First-principles data

According to rVV10, 1T-TaSe2 has a D(E) averaged from about 0.2 eV below to about 0.2 eV above EF of 0.557 states/eV per atom and a mean Fermi speed of 4.913 10⁵ m/s. At the DFT-r2SCAN level, ScInN2 (space group R3m) shows a conduction-band effective mass of 0.22 m₀. At the DFT-PBEsol level, SrGa2S4 (space group I422) shows a lowest Γ-point phonon frequency excluding acoustic modes (imaginary reported as negative) of 59.91 1/cm, a mean clamped-ion dielectric constant of 5.553, a directionally averaged long-wavelength refractive index of 2.357 and a Δn (ne − no) of 0.276. At the DFT-PBEsol level, Au2Cs2TeSe5 (space group C2) shows a conduction-band effective mass of 0.26 m₀. At the MACE-MPA-0 (machine-learned potential) level, V4TiO8 (vanadium titanium oxide) (space group C2/m) (remark: not the ground state) shows a V/N of 11.4 Å³ per atom. In experiments on unstrained AlAs (F-43m), the band gap is 2.16 eV (approximate). At the DD-RSH-CAM level, zinc-blende AlAs (space group F-43m) (-1.5% biaxial strain in the (001) plane) shows a calculated band gap of 2.03 eV. According to r2SCAN+D3(BJ), Bi2Te2S (space group C2/m) has a maximum phonon frequency at Γ (simulation cell) of 203.8 1/cm. At the r2SCAN+D3(BJ)-ATM level, MgZnS2 (magnesium zinc sulfide) (space group I-42d) shows a mean clamped-ion dielectric constant of 4.507, a directionally averaged long-wavelength refractive index of 2.123 and a Δn (ne − no) of 0.015. According to DFT-PBEsol, TiIrCuAl intermetallic (space group F-43m) (remark: without LO-TO splitting) has a highest-frequency Γ mode without LO–TO splitting of 305 1/cm. Experimentally, HgMoO4 (C2/c) has a volume of 13.58 Å³/atom (diffraction). According to PET-OMat-S (machine-learned potential), HgMoO4 (space group C2/c) has a V/N of 14.8 Å³ per atom. According to DFT-HSE06, Mg3CdZr4Zn4 intermetallic (space group I4mm) has a V/N of 19.7 Å³ per atom. At the MACE-MPA-0 (machine-learned potential) level, MgHg3O4 (magnesium mercury oxide) (space group P-43m) (remark: doubtful: the cell is unstable against strain in DFT) shows a modulus of rigidity (Hill average) of 13.07 GPa, a modulus of elasticity (Hill average) of 37.42 GPa, a single-crystal elastic constant C11 of 100.0 GPa, a single-crystal elastic constant C12 of 86.72 GPa, a single-crystal elastic constant C44 of 20.51 GPa and a Poisson's ratio (Hill) of 0.432. At the DFT-PBEsol level, Ba4H4At3Br (space group I4mm) shows a single-crystal elastic constant C13 of 18.23 GPa, a single-crystal elastic constant C33 of 25.01 GPa, a single-crystal elastic constant C44 of 15.78 GPa, a Poisson's ratio (Hill) of 0.259, a longitudinal wave velocity of the polycrystalline aggregate of 2.669 km s⁻¹ and a transverse wave speed cT in a polycrystalline solid of 1.523 km s⁻¹. At the DFT-HSE06 level, Sc2NiP (scandium nickel phosphide) (space group Amm2) (remark: without LO-TO splitting) shows a highest-frequency Γ mode without LO–TO splitting of 329 1/cm. Experimentally, unstrained ZnS (β, F-43m) has a band gap of 3.66 eV. According to DFT-HSE06, zinc-blende ZnS (space group F-43m) (+3% [110] uniaxial strain, lateral dimensions fixed) has a calculated lowest direct bandgap of 3.180 eV. According to HSEsol, CuNa2PS4 (space group I-4) has a modulus of rigidity (Hill average) of 9.80 GPa, a modulus of elasticity (Hill average) of 26.95 GPa, a single-crystal elastic constant C11 of 71.35 GPa, a single-crystal elastic constant C12 of 29.65 GPa, a single-crystal elastic constant C13 of 35.91 GPa and a single-crystal elastic constant C33 of 31.80 GPa. Experimentally, InCuSe2 (chalcopyrite, I-42d) at ambient pressure has a = 5.785, c = 11.56 Å (298 K) and a density of 5.77 g/cm³. According to DFT-r2SCAN, chalcopyrite InCuSe2 (external pressure of 4 GPa) has a unit-cell edge length a of 5.693 Å, a unit-cell edge length c of 11.46 Å, a crystal density of 6.015 g/cm^3, an avg. NN distance rNN of 2.423 Å, a shortest In–neighbor distance in the first coordination shell of 2.579 Å and a longest In bond length in the first coordination shell of 2.579 Å. According to PBEsol+DMFT, Rh2CuGe (rhodium copper germanide) (space group P4/mmm) has a largest screened d-shell local moment in the paramagnetic phase of 0.062 μB, a largest instantaneous d-shell magnetic moment of 1.164 μB and a quasiparticle mass renormalization of 1.136. At the DFT-PBEsol level, LiGaS2 (lithium gallium sulfide) (space group P-4m2) (remark: doubtful) shows a hole conductivity effective mass (directional harmonic mean) of 0.644 m₀. At the DFT-PBEsol level, RuPSe (space group P21/c) shows a calculated band gap of 0.31 eV. According to r2SCAN+D4, Ba2CN2Br2 (space group C2/m) (-0.5% biaxial strain parallel to (001)) has a static relative permittivity of 7.6. At the SevenNet-0 (machine-learned potential) level, TaPO (space group P21/c) shows a lowest Γ-point phonon frequency excluding acoustic modes (imaginary reported as negative) of -72.64 1/cm. Experiment gives MgCO3 (R-3c) a highest zone-centre phonon of 1446 cm⁻¹ (single crystal, Raman). According to DFT-r2SCAN, magnesite (MgCO3) (remark: without LO-TO splitting) has a highest-frequency Γ mode without LO–TO splitting of 1460 1/cm. In the lab, unstrained AlTa3C2 (P63/mmc) shows a volume of 13.18 Å³/atom (293 K, diffraction). According to DFT-r2SCAN, AlTa3C2 MAX phase (ε_[0001] = +0.5%, uniaxial) has a V/N of 13.2 Å³ per atom. According to DFT (LDA), TaPt intermetallic (space group Cmcm) has a V/N of 16.0 Å³ per atom. According to DFT (LDA), HgCd3S2Te2 (space group P3m1) (ε_[0001] = +2%, uniaxial) has a V/N of 29.1 Å³ per atom. According to DD-r2SCANH, Ra2LaSbO6 (space group R-3) (-1.5% uniaxial strain along [11-20]) has a calculated band gap of 6.84 eV. At the BEEF-vdW level, Ga2Na2SSe3 (space group R3m) shows a ΔHf of -0.18 eV per atom. At the DFT (LDA) level, Pb7Sn3 intermetallic (space group C2/m) (+1% biaxial strain parallel to (001)) shows a D(E) averaged from about 0.2 eV below to about 0.2 eV above EF of 0.481 states/eV per atom. When BaCu2O2 (I41/amd) is measured, the volume is 16.48 Å³/atom (diffraction). At the SevenNet-0+D3(BJ) (machine-learned potential) level, BaCu2O2 (space group I41/amd) shows a V/N of 16.4 Å³ per atom. At the DFT-PBEsol level, Au2AgAl intermetallic (space group P4/mmm) shows a D(E) averaged from about 0.2 eV below to about 0.2 eV above EF of 0.268 states/eV per atom, a mean Fermi speed of 10.81 10⁵ m/s, a modulus of rigidity (Hill average) of 29.55 GPa, a modulus of elasticity (Hill average) of 82.85 GPa, a single-crystal elastic constant C11 of 156.7 GPa and a single-crystal elastic constant C12 of 135.4 GPa. According to DFT-HSE06, Au6LiAg intermetallic (space group Cmmm) has a D(E) averaged from about 0.4 eV below to about 0.4 eV above EF of 0.236 states/eV per atom and a maximum phonon frequency at Γ (simulation cell) of 274.1 1/cm.